Ba2OTe (P4/nmm): theory against experiment

### Lattice constant a
| source | value | notes |
|---|---|---|
| HSE06 | 5.059 Å | calculated |
| r²SCAN | 5.07 Å | calculated |
| expt. | 5.034 Å | single crystal, 200 K, single-crystal X-ray diffraction |

### Band gap
| source | value | notes |
|---|---|---|
| rSCAN | 2.15 eV | calculated |
| GGA-PBEsol | 1.68 eV | calculated |
| GW (G0W0@HSE06) | 3.28 eV | calculated |
| mBJ | 2.64 eV | calculated |
| CAM-B3LYP | 5.39 eV | calculated |
| r²SCAN | 2.20 eV | calculated |
| GW (G0W0@r2SCAN) | 3.26 eV | calculated |
| MS-B86bl | 2.23 eV | calculated |
| GGA-PBE | 1.86 eV | calculated |
| HSE06 | 2.64 eV | calculated |
| LDA | 1.55 eV | calculated |
| r2SCAN+rVV10 | 2.10 eV | calculated |
| SCAN0 | 3.53 eV | calculated |
| evGW@r2SCAN | 3.25 eV | calculated |
| expt. | 3.0 eV | optical gap, approximate value |

### Volume
| source | value | notes |
|---|---|---|
| the RPA on the volume (on PBEsol's orbitals) | 31.76 Å³/atom | calculated |
| HSE06 | 32.16 Å³/atom | calculated |
| MACE-MPA-0+D3(BJ) (machine-learned potential) | 32.03 Å³/atom | calculated |
| LDA | 30.33 Å³/atom | calculated |
| r2SCAN-L | 31.97 Å³/atom | calculated |
| PET-OMat-S (machine-learned potential) | 33.34 Å³/atom | calculated |
| r²SCAN | 32.35 Å³/atom | calculated |
| GGA-PBE | 32.69 Å³/atom | calculated |
| r2SCAN+D4 | 32.02 Å³/atom | calculated |
| PBEsol+D3(BJ) | 30.13 Å³/atom | calculated |
| GGA-PBEsol | 30.95 Å³/atom | calculated |
| HSEsol | 31 Å³/atom | calculated |
| PET-OMAD-S (machine-learned potential) | 31.25 Å³/atom | calculated |
| optB86b-vdW | 31.49 Å³/atom | calculated |
| expt. | 31.49 Å³/atom | 200 K, diffraction |

### Lattice constant c
| source | value | notes |
|---|---|---|
| HSE06 | 10.04 Å | calculated |
| r²SCAN | 10.06 Å | calculated |
| expt. | 9.944 Å | single crystal, 200 K, single-crystal X-ray diffraction |

### Debye temperature
| source | value | notes |
|---|---|---|
| r2SCAN+rVV10 | 191 K | calculated |
| PET-OMAD-S (machine-learned potential) | 183.3 K | calculated |
| r²SCAN | 185.3 K | calculated |
| GGA-PBEsol | 183.4 K | calculated |
| expt. | 158 K | calorimetric, T^3 term of heat capacity |